Hf3S3Se2Te in P3m1, No. 156, (0001) plane strained biaxially by +1.5% by rVV10 → lowest zone-center optical phonon frequency (negative if imaginary) 17.98 1/cm
MgInZr8Ag2 in I4/mmm, on the lattice of MgInZr8Cu2 by MACE-MPA-0 (machine-learned potential) (remark: without LO-TO splitting) → maximum zone-center phonon frequency (no LO-TO splitting) 267 1/cm
BiMgSbF12 in P1, No. 1 by r2SCAN+D3(BJ) → formation energy from the elements -2.57 eV/atom
Sn2NaKBr6 in R3, No. 146 by DFT-r2SCAN → formation energy from the elements -1.35 eV/atom
Zn3Pt2Sr in P6/mmm, No. 191 by DFT-PBEsol → theoretical energy band gap 0.00 eV
YInSc5N7 in R3m, No. 160 by DFT-r2SCAN → m_e* 0.36 m₀
Cu2SbPS8 in C2 by rVV10 → lowest zone-center optical phonon frequency (negative if imaginary) 51.50 1/cm
In3GaTe2Se2 in Cm by MS0 → hole effective mass (harmonic mean over directions) 0.253 m₀
Al4CuPdLa2 in Amm2, No. 38 by DFT-PBEsol → B_0 80 GPa
LiGaSe2 in P-4m2 by BEEF-vdW → theoretical lowest direct band-gap energy E_dir 1.250 eV; vs experimental value: LiGaSe2 (Pna21): band gap = 3.13 eV (295 K, optical transmittance)
Al4Ni2IrPt in Pmm2, No. 25 by MACE-MPA-0 (machine-learned potential) → Hill-averaged shear modulus G_H 52.16 GPa, polycrystalline Young's modulus (Hill) 143.6 GPa, isotropic Poisson ratio (VRH) 0.377, aggregate compressional wave velocity V_P 5.220 km/s, polycrystalline shear wave velocity 2.323 km/s, elastic Debye temperature θ_D 330.6 K
Ca2SrBa3F6 in C2/m, No. 12 by AM05 (remark: doubtful: it includes the strain energy of another functional's geometry) → formation energy from the elements -2.84 eV/atom
AuMg2Eu in Cmcm, No. 63 by PBEsol+SOC → density of states within about 0.4 eV of the Fermi energy 1.621 states/eV per atom, highest spin moment of any atom 6.517 μ_B, maximum magnitude of the site-projected orbital moment 0.350 μ_B
zirconium silicon selenide in P4/nmm, No. 129 by DFT-PBEsol → B_0 108 GPa; vs experimental value: bulk modulus = 80 GPa (tetragonal P4/nmm, 298 K, Birch-Murnaghan fit, B0' = 16, high-pressure synchrotron XRD)
Ba4C3F in Pm-3m, No. 221 by DFT-r2SCAN → theoretical density 5.154 g/cm³, average nearest-neighbor distance 2.898 Å, unit-cell edge length a 5.796 Å, average distance from the C site to its 6 nearest neighbors 2.898 Å
PbCo2Sc in Fm-3m, No. 225 by DFT (LDA) → formation energy from the elements -0.20 eV/atom
AlGa5N6 in Pmm2, No. 25 by DFT-PBEsol → theoretical energy band gap 1.99 eV
GaScLi2S4 in I-4, No. 82 by AM05 → volume per atom 21.7 Å³ per atom
L21 SnPd2Ti by DFT-r2SCAN → formation energy from the elements -0.61 eV/atom
nickel(II) oxide in R-3m, No. 166 by DFT-r2SCAN → volume per atom 9.0 Å³ per atom; vs experimental value: NiO (Fm-3m): volume = 9.12 Å³/atom (diffraction)
fluorite calcium fluoride by WC → theoretical energy band gap 7.34 eV; vs experimental value: band gap = 11.6 eV
Ni2LaPN in Cmcm, No. 63 by SevenNet-l3i5 (machine-learned potential) → formation energy from the elements -0.88 eV/atom
ordered Mg0.5Zn0.5S in R3m, No. 160 by DFT-r2SCAN (remark: without LO-TO splitting) → maximum zone-center phonon frequency (no LO-TO splitting) 364 1/cm
Cu5CaSi in P4/mmm, No. 123 by DFT-HSE06 → density of states within about 0.2 eV of the Fermi energy 0.252 states/eV per atom